compound  space group  case  method  remark  result  experiment
Sc2InN3  P-3m1  -  optB86b-vdW  -  volume 11.8 Å³ per atom  -
Ta3Nb4VN8  Cm  -1.2% biaxial strain in the (001) plane  SevenNet-l3i5 (machine-learned potential)  -  volume 10.6 Å³ per atom  -
W5Te8  P-3m1  -  PBE  -  density of states within about 0.4 eV of the Fermi energy 0.725 states/eV per atom  -
Sn5Si7  Cm  -  PBE  doubtful: the gap is so narrow that the bands may be inverted  harmonic mean of the directional hole effective masses 0.123 m0  -
Ta3As5  P4/mmm  -  PW91  -  computed band gap 0.00 eV  -
Ba2ZnN2  I4/mmm  -  PBEsol  doubtful  shortest Ba–X distance (X in the first shell) 2.592 Å  -
Nb2CuAl  Pmmm  (001) biaxial strain, ε∥ = +2%, ε⊥ = 0  PBEsol  -  lowest Γ-point phonon frequency excluding acoustic modes (imaginary reported as negative) 100.8 1/cm  -
ZrTe2  P-3m1  -1% (0001) biaxial strain  PBE+D3(BJ)  -  out-of-plane strain ε⊥ for the (0001) orientation 0.477 %  -
ordered Ga0.6Al0.4P  I-4m2  -  PBE0  -  computed band gap 2.92 eV  -
SrSnPCl  R3m  -  PET-OMat-S (machine-learned potential)  doubtful: it relaxed to a cell whose proportions differ from the given one's by over 8%  GH 15.95 GPa; Hill Young's modulus EH 38.47 GPa; elastic stiffness coefficient c11 53.71 GPa; elastic stiffness coefficient c12 15.13 GPa; elastic stiffness coefficient c13 9.45 GPa; elastic stiffness coefficient c33 30.18 GPa  -
CuAu-ordered CuInS2  -  under uniaxial strain of -2% in the [100] direction  HSE03  -  computed minimum direct band gap 0.961 eV  unstrained CuInS2 (chalcopyrite, I-42d): band gap = 1.55 eV
TaWMo  Fmm2  (001) biaxial strain, ε∥ = +1.6%, ε⊥ = 0  PBEsol  -  density of states within about 0.2 eV of the Fermi energy 0.482 states/eV per atom; ⟨vF⟩ 7.496 10⁵ m/s  -
ordered In0.5Ga1.5O3  R3  +3% (0001) biaxial strain  LDA  -  a-axis length 5.243 Å; length of lattice vector c 13.22 Å; crystallographic density Dx 6.646 g/cm^3; average nearest-neighbour interatomic distance 1.970 Å; shortest In–X distance (X in the first shell) 2.103 Å; longest In–X distance (X = first-shell neighbor) 2.270 Å  -
YTaO4  Cmc21  P = 10 GPa  PBEsol  -  volume 12.0 Å³ per atom  YTaO4 (P2/c) at ambient pressure: volume = 12.25 Å³/atom (diffraction)
ordered Mg0.5Zn0.5SnO2  Pm  -  PBEsol  -  volume 14.4 Å³ per atom  -
double perovskite Ca2WCrO6  -  -  PBE+U  -  a-axis length 5.434 Å; b 5.608 Å; length of lattice vector c 9.518 Å; angle between the a and c axes of the conventional cell 124.7 deg  a = 5.39, b = 5.45 Å (polycrystal, powder X-ray diffraction, on the paper's own axes)
ferberite (FeWO4)  -  under uniaxial strain of +1% in the [001] direction  PBEsol  -  density of states within about 0.4 eV of the Fermi energy 0.473 states/eV per atom; near-EF spin polarization -99.60 %; largest atomic spin magnetic moment 3.545 μB; strain-induced change in total energy 0.691 meV atom⁻¹; uniaxial stress σ (positive in tension) 2.109 GPa  unstrained FeWO4 (P2/c): ordered moment = 4.75 μB (for Fe, 30 K, neutron powder diffraction)
Ti3GaO6  R3  -  PBE  -  density of states within about 0.2 eV of the Fermi energy 0.606 states/eV per atom; near-EF spin polarization 13.30 %; largest atomic spin magnetic moment 0.345 μB  -
Sn  Fm-3m  -  rev-vdW-DF2  -  elastic stiffness coefficient c44 14.28 GPa; Poisson's ratio (Voigt–Reuss–Hill average) 0.440  Sn (β (white), I41/amd): Poisson's ratio = 0.332
hexagonal Mg2Ni  P6222  (11-20) biaxial strain, ε∥ = +1%, ε⊥ = 0  PBEsol  -  average nearest-neighbour interatomic distance 2.630 Å; shortest Ni–X distance (X in the first shell) 2.570 Å; longest Ni–X distance (X = first-shell neighbor) 2.675 Å  -
In3GaNAs3  Pmm2  -  MACE-MPA-0 (machine-learned potential)  -  lowest Γ-point phonon frequency excluding acoustic modes (imaginary reported as negative) 39.59 1/cm  -
cubic Pt3Al  -  -  EAM (force field)  -  lowest Γ-point phonon frequency excluding acoustic modes (imaginary reported as negative) 93.15 1/cm  -
Sr2CoVO6  P4/mmm  P = 16 GPa  LDA  doubtful  magnetic moment 0.11 Bohr magnetons per atom  -
AuCu3-type ScIn3  -  +1% (001) biaxial strain  PBEsol  -  volume 22.3 Å³ per atom  unstrained ScIn3 (Pm-3m): volume = 22.18 Å³/atom (diffraction)
TaNb2CN2  Immm  +3% biaxial strain in the (001) plane  revPBE  -  density of states within about 0.2 eV of the Fermi energy 0.467 states/eV per atom  -
Eu2Mn5B4  Fmmm  -  PBE+U  -  a-axis length 5.325 Å; b 9.904 Å; length of lattice vector c 11.05 Å  -
ordered SnSe0.75Te0.25  Pm  -  r²SCAN+rVV10  -  E_form -0.42 eV per atom  -
Fe2Ga  Cmmm  -  PBEsol  -  a-axis length 4.042 Å; b 7.009 Å; crystallographic density Dx 8.490 g/cm^3; average nearest-neighbour interatomic distance 2.389 Å; longest Ga–X distance (X = first-shell neighbor) 2.651 Å  -
GeScSbTe4  I-4m2  -  PW91  -  computed band gap 0.00 eV  -
LaScAl2O6  R32  -  PBE  -  electron band mass 2.10 m0  -
LiHgAs3O6  R3  -  PBEsol  -  lowest Γ-point phonon frequency excluding acoustic modes (imaginary reported as negative) 53.94 1/cm; mean clamped-ion dielectric constant 4.106; n_avg (long-wavelength limit, mean over directions) 2.026; linear birefringence (e-ray index minus o-ray index) -0.177  -
ordered HfS0.5Se1.5  P-3m1  P-3m1 chemical order, 25% hetero-pairs  PBE+D3(BJ)  -  crystallographic density Dx 7.363 g/cm^3; average nearest-neighbour interatomic distance 2.626 Å; a-axis length 3.689 Å; length of lattice vector c 23.95 Å  -